Computed values

| Crystal | Space group | Case | Functional | Remark | Result | experiment |
|---|---|---|---|---|---|---|
| chalcopyrite ZnSiAs2 | - | +3.6% uniaxial strain along [001] | hybrid DFT (HSE06) | - | theoretical minimum direct band gap 1.933 eV; harmonic mean of the directional hole effective masses 0.207 m_0; strain energy per atom 7.231 meV per atom; uniaxial stress (tension positive) 3.160 GPa | unstrained ZnSiAs2 (chalcopyrite, I-42d): smallest direct gap 2.13 eV (300 K, A transition, pseudodirect material) |
| Mg7Pb | P-6m2 | - | MACE-MPA-0 (machine-learned potential) | - | elastic constant C44 14.72 GPa; Voigt-Reuss-Hill Poisson ratio ν_VRH 0.322; polycrystalline longitudinal elastic wave velocity vl 4.119 km/s; aggregate shear-wave velocity VS 2.110 km/s; Debye temperature from elastic constants 245.4 K | - |
| AuCuSnTe3 | P21/m | on the lattice of AgCuSnTe3 | hybrid DFT (HSE06) | - | theoretical electronic band gap 0.00 eV | - |
| PtRhFe | I4mm, no. 107 | +2.4% shear strain between [001] and [100] | MS-B86bl | not the ground state | density of states within about 0.2 eV of the Fermi energy 1.217 states/eV per atom; mean carrier speed at the Fermi energy 3.433 10⁵ m/s; electron spin polarization in an energy window around EF 14.03 %; largest on-site spin moment 3.063 μB; strain energy per atom 2.803 meV per atom; σ_shear 2.825 GPa | - |
| In3GaAl2P6 | C222 | - | AM05 | - | harmonic mean of the directional hole effective masses 0.232 m_0 | - |
| kyanite (Al2SiO5) | - | -1% biaxial strain in the (001) plane | SCAN | doubtful: a label or description may not fit the structure that was computed | theoretical electronic band gap 6.70 eV | unstrained Al2SiO5 (kyanite, P-1): band gap 9.4 eV (300 K, normal-incidence specular reflectance) |
| C6H7N3O3 | P21/c | - | rVV10 | - | atomic volume 8.9 Å³/atom | volume 9.46 Å³/atom (173 K, diffraction) |
| Al2WTi2 | C2/m, no. 12 | - | DFT-PBEsol | - | compression modulus 144 GPa | - |
| W2Hf5 | R-3m, no. 166 | - | DFT-PBEsol | - | frequency of the lowest Γ-point optical mode (negative values denote imaginary frequencies) -31.28 1/cm | - |
| Ni3Co3Fe | R3m, no. 160 | - | DFT (r2SCAN) | - | density ρ 8.976 g/cm^3; average nearest-neighbour interatomic distance 2.464 Å; lattice constant a 2.473 Å; lattice constant c 42.82 Å; average Fe-site bond length (12 nearest neighbors) 2.510 Å | - |
| Y4Al5Zn | Amm2 | - | DFT (r2SCAN) | - | atomic volume 22.3 Å³/atom | - |
| CoRu3Sc2 | R-3m, no. 166 | - | DFT-PBEsol | - | GH 59.92 GPa; Hill-averaged Young's modulus 163.2 GPa; elastic constant C11 293.4 GPa; elastic constant C12 178.8 GPa; elastic constant C13 130.8 GPa; elastic constant C33 309.8 GPa | - |
| Cd3SbCl3 | Pm-3m, no. 221 | on the lattice of Cd3SbBr3 | PET-OMat-S (machine-learned potential) | - | compression modulus 27 GPa | - |
| AlAs | - | -2% biaxial strain in the (001) plane | DFT-PBEsol | - | strain energy per atom 6.504 meV per atom; mean in-plane stress σ∥ (positive = tensile) -2.292 GPa | - |
| Nb3Ru4Al | R-3m | - | DFT-PBEsol | without LO-TO splitting | highest Γ-point phonon frequency 316 1/cm | - |
| SnNd2LaO | P4/mmm, no. 123 | +2% biaxial strain in the (001) plane | DFT (r2SCAN) | doubtful: the cells may be in different spin or electronic states, so their differences needn't come from the stated change | net magnetic moment μ 1.60 μB/atom | - |
| VTaCuO6 | P-1, no. 2 | P-1 order with 33% unlike pairs | hybrid DFT (HSE06) | not the ground state | net magnetic moment μ 0.11 μB/atom | - |
| Hf2V2C3 | R3m, no. 160 | - | SG4 | - | atomic volume 11.7 Å³/atom | - |
| CuSr2N2O8 | C2/m, no. 12 | - | DFT (r2SCAN) | - | R at 589 nm 12.34 %; refractive index n (λ = 589 nm) 2.070; extinction coefficient at 589 nm 0.142; refractive index n (λ = 193 nm) 1.957; extinction coefficient at 193 nm 0.349 | - |
| CoPt3Al2 | P4mm | on the lattice of CoNi3Al2 | optB88-vdW | doubtful | net magnetic moment μ 0.09 μB/atom | - |
| C5H12Cl2N4OZn | P-1 | at 3 GPa | rVV10 | - | frequency of the lowest Γ-point optical mode (negative values denote imaginary frequencies) 45.65 1/cm | - |
| NbRu2CoAl2 | Pmma | - | AM05 | - | atomic volume 13.5 Å³/atom | - |
| SrAu2GeO4 | I222 | -3% uniaxial strain along [010], other dimensions held | hybrid DFT (HSE06) | - | average nearest-neighbour interatomic distance 1.935 Å; shortest Au nearest-neighbour distance 2.059 Å; first-shell Au bond distance (max.) 2.059 Å | - |
| AgScInAl | Pmmm | - | SCAN+rVV10 | - | density of states within about 0.2 eV of the Fermi energy 0.482 states/eV per atom; mean carrier speed at the Fermi energy 6.726 10⁵ m/s | - |